orthorhombic ordered TiSi0.5Ge0.5 in Pmmm, -1.5% isotropic strain within the (001) plane; DFT (PBE); V/N 15.5 Å³ per atom
trigonal GeSi7C7Sn in P3m1, -1% axial strain in the [0001] direction; DFT-LDA; density of states within about 0.4 eV of the Fermi energy 0.132 states/eV per atom; energy relative to the unstrained structure 1.581 meV atom⁻¹; uniaxial stress (tension positive) -3.990 GPa
cubic BeLaMn12 in Fm-3c; DFT (PBE); unit-cell parameter a 11.13 Å
TiSiC2 in P3m1; DFT (PBEsol) (remark: doubtful); harmonic average of the effective mass of holes over crystal directions 1.319 m0
orthorhombic ordered Sn0.5Ge0.5 in Fmmm, +0.75% shear deformation between [010] and [100]; DFT (PBE) (remark: without LO-TO splitting); highest optical phonon frequency at Γ 192 cm^-1
monoclinic SiO2 in Cc, -1.5% axial strain in the [100] direction; PET-OMAD-S (machine-learned potential); V/N 15.4 Å³ per atom [measured: unstrained SiO2 (Cc): volume 14.74 Å³/atom (diffraction)]
tetragonal Fe2Co3Au3 in P-4m2, at the lattice parameters of Fe2Co3Cu3; DFT (PBE); average distance from each atom to its closest neighbor 2.478 Å; average distance from the Au site to its 12 nearest neighbors 2.553 Å
orthorhombic Ti2CrN3 in Immm; DFT (PBE); density of states within about 0.4 eV of the Fermi energy 0.373 states/eV per atom; spin polarisation near the Fermi level -11.45 %; highest spin magnetic moment among all atomic sites 2.448 μB
orthorhombic ordered Hf0.25Zr0.25Ti0.5O2 in Pmm2; DFT (PBEsol); unit-cell parameter a 3.475 Å; b-axis length 6.945 Å; lattice parameter c 5.135 Å; ρ_calc 6.612 g cm⁻³; average distance from each atom to its closest neighbor 1.979 Å
hexagonal Zn2InGaO5 in P6_3/mmc, ε_biax = +4.5% in the (0001) plane, all other strains zero; SevenNet-l3i5 (machine-learned potential); energy relative to the unstrained structure 45.17 meV atom⁻¹; half-trace of the in-plane stress tensor (compression negative) 11.73 GPa
rhombohedral HfSn in R-3m; DFT-LDA; density of states within about 0.2 eV of the Fermi energy 0.731 states/eV per atom
hexagonal ZnSnN2 in P-6m2, -1% axial strain in the [1-100] direction; PET-MAD-S 1.6 (machine-learned potential); energy relative to the unstrained structure 0.635 meV atom⁻¹; uniaxial stress (tension positive) -1.481 GPa
hexagonal ScMn6Sn3Si3 in P-6m2, -1.2% isotropic strain within the (0001) plane; DFT (PBEsol); (0001) out-of-plane strain 0.802 %
NbP in I41md, -0.8% biaxial strain in the (100) plane; DFT (PBEsol); energy relative to the unstrained structure 2.046 meV atom⁻¹; half-trace of the in-plane stress tensor (compression negative) -2.590 GPa
monoclinic Pb3Ti2SnO9 in Cm, -3% axial strain in the [001] direction; mBJ; calculated electronic band gap 2.92 eV
cubic Li3Pb in Fm-3m; revTPSS; calculated electronic band gap 0.00 eV